First-principles data

PET-OMat-S (machine-learned potential) predicts that Ti on a lattice site in hcp elemental iron (on 1 of 36 sublattice sites) has a substitution energy of -0.06 eV.

r2SCAN+rVV10 predicts that AgZn5 (P-62m) has an electronic density of states near the Fermi level (within about 0.4 eV) of 0.175 states/eV per atom.

r2SCAN predicts that the (001) surface plane of InCrO3 (Pnma) (film 5.2 angstroms in thickness) (remark: not the ground state) has an EA of 4.54 eV.

r2SCAN predicts that a Ru-on-Ti substitution in TiS2 (titanium disulphide) (I4_1/amd) (on 1 of 8 sublattice sites) has a lattice parameter a of 6.904 Å, a length of lattice vector c of 9.715 Å, a doped-site bond distance d_avg, averaged over the 6 nearest neighbours of 2.404 Å and a ΔV_atom/V_atom of -1.823 %.

r2SCAN predicts that In2TiO3 (Pnma) has a heat of formation of -2.10 eV/atom.

MACE-MPA-0 (machine-learned potential) predicts that a neutral Sb-on-Ga antisite in In2GaSb3 (P21) (24-atom cell, from the pure elements) has an E_form of 1.13 eV.

HISS gives the (110) surface plane of Pt4CuGa (C2/m) (film 10.8 angstroms in thickness) an electronic density of states near the Fermi level (within about 0.2 eV) of 0.320 states/eV per atom.

BEEF-vdW gives Ru2IrCuAl2 (P4/mmm) an elastic modulus C33 of 282.2 GPa, an elastic modulus C44 of 136.8 GPa, a VRH Poisson's ratio of 0.281, an aggregate compressional wave velocity VP of 5.731 km s⁻¹, a polycrystalline transverse sound velocity of 3.161 km s⁻¹ and a θD from the mean sound velocity of 439.9 K.

SevenNet-0 (machine-learned potential) gives CoRh2Se3S (R-3m) a compression modulus of 91 GPa.

r2SCAN predicts that the (11-20) surface plane of KRhF6 (R-3) (film 7.5 angstroms in thickness) has a surface formation energy of 0.12 J/m2.

HSE12s predicts that Ca2MgInO (P4/mmm) has an electronic density of states near the Fermi level (within about 0.4 eV) of 0.239 states/eV per atom.

r2SCAN predicts that F substituting for O (site 1 of 3) in Sr4Fe4O11 (Cmmm) (1 in 22) (remark: not the ground state) has a substitution energy of -1.75 eV.

r2SCAN+rVV10 predicts that a sheet of ZrPt2Se5Te (Cm) (1 layer) (remark: doubtful) has an EA of 4.50 eV.

HSE06 gives Rb2N3I (P4/mbm) an average volume per atom of 27.4 Å^3/atom.

r2SCAN gives the (100) surface plane of Nb3Ru (Immm) (film 9.6 angstroms in thickness) a vacuum work function of 4.02 eV.

vdW-DF-C09 gives the (110) surface plane of TaNiAl2 (P4/mmm) (film 4.0 angstroms in thickness) a vacuum work function of 4.18 eV.

r2SCAN gives a Pd-on-Ga substitution in Ga2Te5 (digallium pentatelluride) (I4/m) (on 1 of 8 sublattice sites) a lattice parameter a of 8.055 Å, a length of lattice vector c of 7.051 Å, a doped-site bond distance d_avg, averaged over the 4 nearest neighbours of 2.626 Å and a ΔV_atom/V_atom of -0.478 %.

r2SCAN+rVV10 predicts that the (110) surface plane of CaSc4Ni5 (P4/mmm) (film 9.0 angstroms in thickness) has an electronic density of states near the Fermi level (within about 0.2 eV) of 0.620 states/eV per atom.

r2SCAN+D3(BJ) gives TaSn4S7Se3 (P3m1) a lattice parameter a of 3.648 Å and a length of lattice vector c of 30.16 Å.

PET-OMAD-S (machine-learned potential) gives a neutral Zn vacancy in Sc4Pt2AgZn (R-3m) (pure-element reservoirs, 32-atom supercell) an E_form of 0.81 eV.

PET-OMAD-S (machine-learned potential) predicts that As substituting for Sn in Ba5Ga5Sn (P-6m2) (1 in 4) has a substitution energy of -0.65 eV.

MS-PBEl predicts that TaVMn2Ir2Al2 (P-4m2) has an electronic density of states near the Fermi level (within about 0.4 eV) of 0.142 states/eV per atom.

HSE12s gives hexagonal MnCoGe (P63/mmc) (remark: doubtful: the cells may be in different spin or electronic states, so their differences needn't come from the stated change) an electronic density of states near the Fermi level (within about 0.4 eV) of 0.366 states/eV per atom, a spin polarisation of the electronic states near the Fermi level of -30.00 % and a maximum local spin moment of 4.048 μB. In experiments on MnCoGe (P63/mmc), the ordered moment is 2.4 μB (hexagonal Ni2In-type, for Mn, NMR).

r2SCAN gives a neutral Cu vacancy (next to 6 Al and 6 Cu) in Ag2Cu2Al3 (R3m) (28-site supercell) an average nearest-neighbor outward relaxation at the defect site of -0.019 Å and a greatest distance moved by any host atom of 0.068 Å.

HSE06 predicts that a (001) film of MgRhZn (roughly 14 angstroms thick, using the ordered phase's crystallographic axes, outermost magnesium atoms replaced by cadmium) has a calculated band gap Eg of 0.00 eV.

r2SCANh gives Cs2KRbTe4Se2 (Cm) a calculated band gap Eg of 1.28 eV.

r2SCAN+rVV10 gives Lu substituting for Sr (site 3 of 3) in SrSiO3 (P-1) (1 in 6) a total spin moment ms of the cell of 0.999 μB and a maximum local spin moment of 0.113 μB.

r2SCAN gives GeBi3O7 (C222_1) a heat of formation of -1.35 eV/atom.

PBEsol gives a Sb-on-Ge substitution in Ag2FeGeSe4 (Pm) (on 1 of 4 sublattice sites) (remark: doubtful: it relaxed to a cell whose proportions differ from the given one's by over 8%) a total spin moment ms of the cell of 0.187 μB and a maximum local spin moment of 3.035 μB.

PBEsol+D3(BJ) gives ordered CsK0.5Rb0.5As3 (Fmm2) a calculated band gap Eg of 0.32 eV.

PBEsol predicts that a Si-on-Co substitution in fct CoPt (on 1 of 16 sublattice sites) has a substitution energy of -1.25 eV.

r2SCAN gives Mg substituting for Sc in ScHf2Pt2 (P4/mbm) (1 in 6) a substitution energy of 0.11 eV.